Computed values

When the (100) face of IrZrSi in Pnma (6.5 Å thick film) is calculated with vdW-DF2, the density of states within about 0.2 eV of the Fermi level is 0.777 states/eV per atom.
When the (010) face of Ti5Ge in Cmmm (19.1 Å thick film) is calculated with WC, the density of states within about 0.2 eV of the Fermi level is 1.481 states/eV per atom.
We ran DFT-HSE06 on CoNb2 in I4/mcm and found that its density of states within about 0.2 eV of the Fermi level is 0.631 states/eV per atom.
When fcc cobalt is calculated with DFT (LDA), the density of states within about 0.2 eV of the Fermi level is 1.171 states/eV per atom, the mean Fermi velocity is 3.670 10⁵ m/s, the spin polarisation near the Fermi level is -70.20 %, the largest spin moment on one atom is 1.621 μB, the magnetocrystalline anisotropy (positive for an easy axis) is 0.000 meV/atom and the magnetocrystalline anisotropy per volume (positive for an easy axis) is 0.000 MJ/m³. Measurements on it find a magnetic anisotropy constant of -0.07 MJ/m³ (fcc, 298 K). Measurements on Co (cubic close-packed (fcc), nanocrystalline, Fm-3m) find an ordered moment of 1.8 μB (film, 21.6 nm, for Co, 300 K, SQUID magnetometry).
We ran optB88-vdW on RuPdF6 in R-3 and found that its density of states within about 0.2 eV of the Fermi level is 1.035 states/eV per atom, its spin polarisation near the Fermi level is 19.45 % and its largest spin moment on one atom is 1.044 μB.
We ran MVS on UPt3 in P63/mmc and found that its density of states within about 0.2 eV of the Fermi level is 1.051 states/eV per atom, its spin polarisation near the Fermi level is 80.38 % and its largest spin moment on one atom is 2.139 μB. Experimentally, it has an ordered moment of 0.02 μB (for U, neutron diffraction).
When the (110) face of ZnRh3W2 in P4/mmm (5.9 Å thick film) is calculated with DFT-PBEsol, the density of states within about 0.2 eV of the Fermi level is 0.829 states/eV per atom.
When the (100) face of NiPdP in P4/nmm (14.3 Å thick film) is calculated with DFT-r2SCAN, the density of states within about 0.2 eV of the Fermi level is 0.453 states/eV per atom.
When the (101) face of Cu3Ag7 in P4/mmm (8.5 Å thick film) is calculated with DFT-r2SCAN, the density of states within about 0.2 eV of the Fermi level is 0.302 states/eV per atom.
When the (010) face of In2CuAg2Au3 in Cm (7.5 Å thick film) is calculated with vdW-DF3-opt1, the density of states within about 0.2 eV of the Fermi level is 0.301 states/eV per atom.
When the (101) face of BiSr2F2 in I4/mmm (11.6 Å thick film) is calculated with r2SCAN+SOC (remark: doubtful), the density of states within about 0.2 eV of the Fermi level is 0.133 states/eV per atom.
When the (010) face of Al2Zn2Au5 in C2/m (6.5 Å thick film) is calculated with GAM, the density of states within about 0.2 eV of the Fermi level is 0.365 states/eV per atom.
We ran DFT-r2SCAN on the (100) face of Nb6Ti2Zr in C2/m (9.6 Å thick film) and found that its density of states within about 0.2 eV of the Fermi level is 1.310 states/eV per atom.
We ran HISS on a (001) film of HfCoAl2 (about 13 Å thick (on the ordered crystal's own axes)) and found that its density of states within about 0.2 eV of the Fermi level is 0.193 states/eV per atom.
We ran WC on the (110) face of Cu2Au in I4/mmm (10.8 Å thick film) and found that its density of states within about 0.2 eV of the Fermi level is 0.323 states/eV per atom.
When CuCaAs in P-6m2 is calculated with DFT-HSE06, the density of states within about 0.2 eV of the Fermi level is 0.142 states/eV per atom.